Calculated properties

Within PBE+D3(BJ), a two-dimensional structure of SnZnSe2 (R3m) (3 ML) (remark: doubtful) is found to have a WF of 3.99 eV.

A sheet of tetragonal FeTe (P4/nmm) (1 layer) was studied in rev-vdW-DF2, where its WF equals 4.43 eV. Experimentally, FeTe (P4/nmm) has a work function of 4.43 eV (film, 10 layers, (001) face, UPS).

A (10-10) slab of disilver fluoride (Ag2F) (P-3m1) (film 5.0 angstroms in thickness) was studied in LDA, where its WF equals 6.26 eV.

Within PBEsol, a (001) slab of WNbSi4 (I4_1/amd) (film 4.0 angstroms in thickness) is found to have a WF of 4.43 eV.

Within LDA, a (10-10) slab of NiFe (R-3m) (film 4.3 angstroms in thickness) is found to have a WF of 4.71 eV.

Within PBEsol, a (11-20) slab of AlB2-type hafnium diboride (film 7.8 angstroms in thickness) is found to have a WF of 4.32 eV. Experiment gives HfB2 (P6/mmm) a work function of 3.5 eV (thermionic emission).

The (100) surface of RuCoSi2 (P21) (4.6 Å film) was studied in r2SCAN (remark: doubtful), where its WF equals 4.57 eV.

The (100) surface of MgIn3 (I4/mmm) (4.6 Å film) was studied in r2SCAN, where its WF equals 4.08 eV.

Within rev-vdW-DF2, a two-dimensional structure of MoReS4 (Pm) (2 ML) is found to have a WF of 4.62 eV.

Within PBE, a (010) slab of ordered PdGe0.5Si0.5 (P2_1/m) (film 5.2 angstroms in thickness) is found to have a WF of 4.40 eV.

Within optB86b-vdW, the (100) surface of Co3B (Pnma) (7.6 Å film) is found to have a WF of 4.92 eV.

Within PBEsol, a (001) slab of NaCl-type lutetium mononitride (film 9.4 angstroms in thickness) is found to have a WF of 3.13 eV.

Within PBEsol, a (001) slab of TiNbN2 (I4_1/amd) (film 6.4 angstroms in thickness) is found to have a WF of 2.94 eV.

Within PBE, a (0001) slab of α-hafnium (film 17.7 angstroms in thickness) is found to have a WF of 4.34 eV. Experiment gives Hf (P63/mmc) a work function of 3.9 eV (commercially pure, 0.2-3% Zr).

The (111) surface of delta′-LiAl3 (Pm-3m) (7.0 Å film) was studied in PBE+D3(BJ), where its WF equals 4.02 eV.

A (100) slab of WRuO4 (Cmmm) (film 10.1 angstroms in thickness) was studied in PBE, where its WF equals 5.54 eV.